DFT results

sodium tin bromide Na₂SnBr₄ (space group Cmmm) | PET-OMat-S (machine-learned potential) (remark: without LO-TO splitting) | highest optical phonon frequency at Γ: 171 cm^-1
strontium zirconium nitride Sr₂Zr₂N₅ (space group P4/mmm) | DFT (LDA) (remark: without LO-TO splitting) | highest optical phonon frequency at Γ: 793 cm^-1
Zn₄SSe₂Te (space group Pmm2), pressurized to 4 GPa | DFT-PBEsol (remark: without LO-TO splitting) | highest optical phonon frequency at Γ: 327 cm^-1
intermetallic HfZr₄In (space group P4/mmm) | DFT-PBEsol (remark: without LO-TO splitting) | highest optical phonon frequency at Γ: 177 cm^-1
intermetallic CoNi₂Ga (space group P4/mmm) | SevenNet-l3i5 (machine-learned potential) (remark: without LO-TO splitting) | highest optical phonon frequency at Γ: 276 cm^-1
BeZn₄Se₃Te₂ (space group Imm2) | SevenNet-l3i5 (machine-learned potential) (remark: without LO-TO splitting) | highest optical phonon frequency at Γ: 448 cm^-1
BaHfAs₂O₈ (space group C2/m) | MACE-MPA-0 (machine-learned potential) (remark: without LO-TO splitting) | highest optical phonon frequency at Γ: 904 cm^-1
Al₄B₃As₇ (space group Imm2) | DFT-PBEsol (remark: without LO-TO splitting) | highest optical phonon frequency at Γ: 601 cm^-1
LiZrNO (space group Pmmn) | DFT-PBEsol (remark: without LO-TO splitting) | highest optical phonon frequency at Γ: 594 cm^-1
In2Sb2B3N7 (space group Imm2) | PET-OMat-S (machine-learned potential) (remark: without LO-TO splitting) | highest optical phonon frequency at Γ: 936 cm^-1
francium silver bromide Fr₄AgBr₃ (space group Cmmm) | PET-MAD-S 1.6+D3(BJ) (machine-learned potential) (remark: doubtful: it relaxed to a cell whose proportions differ from the given one's by over 8%; without LO-TO splitting) | highest optical phonon frequency at Γ: 73 cm^-1
Na3PSe4 (space group Pmn21) | DFT-PBEsol (remark: without LO-TO splitting) | highest optical phonon frequency at Γ: 440 cm^-1
intermetallic Cu₄Zn₃ (space group I4/mmm) | MACE-MPA-0 (machine-learned potential) (remark: without LO-TO splitting) | highest optical phonon frequency at Γ: 199 cm^-1
hafnium aluminum nitride Hf₁₀Al₆N (space group P-31m) | PET-OMat-S (machine-learned potential) (remark: without LO-TO splitting) | highest optical phonon frequency at Γ: 410 cm^-1
CO₂ (space group P4₂/mnm), pressurized to 4 GPa | HSE06+D3 (remark: without LO-TO splitting) | highest optical phonon frequency at Γ: 2443 cm^-1; vs experiment: CO2 (alpha-CO2 (cubic), Pa-3): highest zone-centre phonon = 2344 cm⁻¹ (film, 65 K, infrared transmission spectroscopy)
intermetallic Zr₅WZn₂ (space group I4/mmm) | DFT-PBEsol (remark: without LO-TO splitting) | highest optical phonon frequency at Γ: 194 cm^-1